First-principles data

Compound	Symmetry	Case	Functional	Remark	Computed band gap [eV]	observed
ZnBeS2(11-20) surface	R3m, no. 160	film 5.4 angstroms in thickness	PBE	-	2.62	-
CdZn2O3(100) surface	Cmc2_1, no. 36	film 15.4 angstroms in thickness	BLYP+D3(BJ)	-	0.87	-
ordered In0.5Al0.5Se	-	nanosheet	HSE06	-	2.32	-
ordered Cd0.5Zn0.5Se0.5S0.5	I2_12_12_1, no. 24	-	PBE	-	1.17	Cd0.5Zn0.5Se0.5S0.5 (wurtzite, P63mc): band gap 2.45 eV (film, 300 K, optical transmission)
HfO2	P42/nmc	(100) surface, 7.2 Å film	PBE	-	3.84	bulk HfO2 (monoclinic, P21/c): band gap 5.8 eV
ordered GaSe0.5S0.5(100) surface	Pmn2_1, no. 31	film 9.3 angstroms in thickness	PBEsol+D3(BJ)	-	1.10	-
ZnBeHgCdS4	Cm, no. 8	-	PBEsol	-	0.70	-
Pb3Bi2Sb4Te12	-	sheet	PBEsol	-	0.82	-
2H-CuScO2	P6_3/mmc, no. 194	-	r2SCAN	-	2.57	CuScO2 (phase not stated): optical gap 3.3 eV
ordered NaTa0.5Nb0.5O3	R3, no. 146	-	HSEsol	-	4.06	-
rock-salt cesium chloride(001) surface	Fm-3m, no. 225	film 6.9 angstroms in thickness	PBEsol+D3(BJ)	-	4.72	bulk CsCl (Pm-3m): band gap 8.3 eV
AlSb	F-43m	(110) surface, 6.6 Å film	PBE	doubtful: the gap is so narrow that the bands may be crossed or inverted	0.05	bulk AlSb (sphalerite, F-43m): band gap 1.6 eV (298 K)
ordered Cs0.5Rb0.5Cl(10-10) surface	P-3m1, no. 164	film 8.0 angstroms in thickness	HSE06@PBE	-	5.79	-
Ga2Al2SbAs3	Pm	-	PBE	-	0.23	-
potassium chloride	Pm-3m, no. 221	-	GW (G₀W₀@PBE)	-	8.20	KCl (Fm-3m): band gap 8.7 eV
Al2PAs	Pmn21	(100) surface, 9.9 Å film	HSEsol	-	1.47	-